formula	symmetry	system	functional	remark	result	measured
anatase hafnium oxide	-	-	DFT-LDA	-	calculated energy gap 4.19 eV	HfO2 (phase not stated): band gap 5.8 eV
LaScTe$_{3}$ (lanthanum scandium telluride)	P3m1	isolated sheet, 2 layers	PBE+D3(BJ)	doubtful: the gap is so narrow that the bands may be crossed or inverted	calculated lowest direct bandgap 0.427 eV	-
SnZnCu₂STeSe₂	P1, triclinic	-	PET-OMat-S (machine-learned potential)	-	G$_{VRH}$ 23.56 GPa; E$_{Hill}$ 61.88 GPa; highest Gamma-point phonon wavenumber of the calculated cell 280.1 cm⁻¹; excess enthalpy over a mechanical mixture of P1 Cu$_{2}$ZnSnSSe$_{3}$ and P1 Cu$_{2}$ZnSnSTe$_{3}$ 4.791 meV per atom	-
BiSeI	Pnma	As substituting for Se, 25% As	r2SCAN+rVV10	-	calculated largest gap near E$_{F}$ 0.981 eV; calculated E$_{LUMO}$ − E$_{HOMO}$ 0.000 eV	undoped BiSeI (Pnma): band gap 1.31 eV (single crystal, optical measurement)
NbTa$_{5}$C$_{3}$N$_{3}$(010) surface	Amm2	4.5 Å film	DFT (PBEsol)	-	surface formation energy 3.71 J m⁻²	-
copper gallium oxide	Pna2$_{1}$	-	r2SCAN meta-GGA	-	E$_{f}$ -1.34 eV/atom	-
SnMg$_{2}$PCl$_{3}$	P4/mmm	-	PW91	-	density of states N(E) averaged over approximately E$_{F}$ ± 0.4 eV 0.122 states/eV per atom	-
CuInW$_{2}$O$_{8}$ (copper indium tungsten oxide)	C2/c	-	DFT (PBEsol)	doubtful	effective mass of electrons 1.34 mₑ	-
Ge3Si3N8	P-6	C substituting for N (next to 3 Si), 6.25% C	DFT (PBE)	-	M$_{tot}$ per cell 1 Bohr magnetons; maximum atom-resolved spin moment 0.384 Bohr magnetons	-
La$_{2}$ScAlO$_{6}$ (lanthanum scandium aluminum oxide)	R-3	(11-20) slab, 8.3 Å film	DFT (PBEsol)	-	surface formation energy 1.17 J m⁻²	-
InAlO$_{3}$ (indium aluminum oxide)	C2/m	-	DFT (PBEsol)	-	effective mass of electrons 0.29 mₑ	-
MnSnCl$_{6}$ (manganese tin chloride)	R3	isolated sheet, 1 layer	rev-vdW-DF2	-	cleavage energy E$_{cl}$ 0.19 J m⁻²	-
2H-tantalum disulfide	-	isolated sheet, 3 layers	vdW-DF-cx	-	density of states N(E) averaged over approximately E$_{F}$ ± 0.2 eV 0.755 states/eV per atom	-
GeSi$_{4}$C	P3m1	As atom occupying a Ge lattice site, 1 in 4	r2SCAN meta-GGA	-	density of states N(E) averaged over approximately E$_{F}$ ± 0.4 eV 0.143 states/eV per atom	-
In$_{2}$NP(110) surface	Pmc2$_{1}$	10.0 Å film	SevenNet-l3i5 (machine-learned potential)	-	surface formation energy 0.57 J m⁻²	-
CsCl-type CuY	-	-	DFT (PBE)	-	lattice parameter a 3.482 Å; density 5.995 g/cc; ⟨d$_{NN}$⟩ 3.016 Å; average distance from Y to its 8 nearest neighbors 3.016 Å	a = 3.477 Å (CsCl type)